At the at 0 K, r2SCAN+rVV10 level, CdInCl3 (space group R3m, #160) shows a maximum rij^S of 16.76 pm/V, a maximum clamped electro-optic figure of merit n³r of 126.8 pm/V and a highest ratio of constant-strain n³r to relative permittivity along the field of 4.26 pm/V.
According to r2SCAN+rVV10, Sc2CBr2 (space group R-3m, #166) has a lowest optical phonon frequency ω_opt(Γ) of 84 cm^-1, a highest zone-centre vibrational frequency including the LO shift of 609 cm^-1 and an average frequency ω_avg of the polar lattice vibrations of 193 cm^-1.
At the r2SCAN+rVV10 level, RbIn4Br5 (space group R-3m, #166) shows a mass per unit volume of 4.33 g/cm3, a ΔE vs. competing phases of 73 meV atom⁻¹ and an atomisation energy per atom of 2.81 eV/atom.
At the PBE, from the optical spectrum level, Li5Hg2Bi5 (space group P4mm, #99) (wavelength: 633, thickness: 10) shows a conduction-electron plasma energy of 6.35 eV.
At the r²SCAN level, Bi2S2IBr (space group Pmc21, #26) shows an electron band mass of 0.51 m0.
In the lab, SnS (Pnma) shows an electronic permittivity of 14 (single crystal, along c, 300 K, oscillator fit to polarised far-infrared reflectivity). According to r²SCAN, tin monosulfide (SnS) (space group P21/m, #11) has a r2SCAN-calculated ε_inf of 15.90.
According to r²SCAN, HfBeC (space group P-6m2) has a computed Eg of 0.00 eV.
According to r²SCAN, Re2TcSi2 (space group I4/mmm, #139) has a formation energy from the elements of -0.32 eV/atom.
According to GGA-PBEsol, YNiSi (space group P-6m2, #187) (wavelength: 633, thickness: 10) has a minimum plasma energy over polarizations of 4.68 eV, a plasma frequency anisotropy ωp,mid/ωp,max along the principal axes of 0.86, a reflectance R at λ = 633 nm of 59 %, a negative of the ratio of the real to the imaginary part of the permittivity at 633 nm of 0.52, a color coordinate L* of 79 and an a* of -4.
According to r²SCAN, Al(IO3)3 (space group P63) has a mass per unit volume of 4.95 g/cm3, a ΔE vs. competing phases of -49 meV atom⁻¹ and an atomisation energy per atom of 3.40 eV/atom.
At the r²SCAN level, AlCrO3 (space group R3c, #161) shows a TDDFT absorption depth at 30.4 nm of 15.8 nm, a TDDFT absorption depth at 58.4 nm of 5.3 nm, a reflectance at a wavelength of 30.4 nm from time-dependent density functional theory of 1.21 % and a reflectance at a wavelength of 58.4 nm from time-dependent density functional theory of 18.1 %.
At the HSE level, In(NO2)Cl2 (space group C2/c) shows a computed smallest direct band-gap energy Eg,dir of 4.85 eV.
According to r2SCAN, static, by perturbation theory, RbLiTeO3 (space group R3m, #160) has a d_powder(ω = 0) of 3.11 pm/V and a static-limit second-order nonlinear coefficient d for identical polarisations at the optimum orientation of 5.55 pm/V.
At the r2SCAN+rVV10 level, Rb2ZrBr6 (space group Fm-3m, #225) shows an electron band mass of 1.81 m0.
At the r²SCAN level, perovskite CsCaH3 (space group Pm-3m) shows a mass per unit volume of 3.00 g/cm3, a ΔE vs. competing phases of 6 meV atom⁻¹ and an atomisation energy per atom of 2.46 eV/atom.
At the r²SCAN level, YNiSi2 (space group Cmcm) shows a spectral width of the hyperbolic region of 0.00 eV, a chroma C* of 3, a color coordinate L* of 75, an a* of 0.00, a CIELAB b* of 3 and a minimum plasma energy over polarizations of 3.95 eV.